MoCo3NiSi7 (space group Pmm2) | MS2 | density of states within about 0.4 eV of the Fermi level: 0.273 states/eV per atom
BaAl2TiO6 (space group P4/mmm) | r²SCAN (remark: doubtful) | hole mass (harmonic mean over directions): 1.891 m_e
Sb2AsS2 (space group C2/m) | MN12-SX | computed smallest direct gap: 1.049 eV
Ti2Pt6B (space group Fm-3m), fixed Ti2Co6B cell | r²SCAN | density of states within about 0.2 eV of the Fermi level: 0.987 states/eV per atom
TiMo2S8 (space group C2/m) | DFT-LDA | computed band gap: 0.00 eV
LaLuCu2O6 (space group R32), pressure: 8 GPa | MACE-MPA-0 (machine-learned potential) | volume: 10.8 Å³ per atom
Sr2ZrO2Te2 (space group I4/mmm) | r²SCAN (remark: doubtful) | electron effective mass: 0.55 electron masses
Ni3AuCu2 (space group P6/mmm) | PET-OMat-S (machine-learned potential) (remark: without LO-TO splitting) | highest zone-center phonon: 292 cm⁻¹
C4H2N10O7 (space group Pc), pressure: 3 GPa | DD-PBE0 | computed smallest direct gap: 4.218 eV
D03 Fe3Ge, ferromagnetic | r²SCAN | density of states within about 0.2 eV of the Fermi level: 0.787 states/eV per atom | mean Fermi velocity: 3.614 10⁵ m/s | spin polarisation near the Fermi level: -52.00 % | largest spin moment on one atom: 2.659 μB; vs measured: Fe3Ge (Pm-3m): ordered moment = 2.2 μB (for Fe, magnetization and Mossbauer spectroscopy)
Mg3Cd2HgTe6 (space group Cm), +3% axial strain along [100] at fixed cross-section | r²SCAN | hole mass (harmonic mean over directions): 0.342 m_e | energy relative to the unstrained cell: 5.491 meV/atom | uniaxial stress, positive in tension: 1.732 GPa
MnP-type IrSi (space group Pnma) | GGA-PBEsol | density of states within about 0.2 eV of the Fermi level: 0.425 states/eV per atom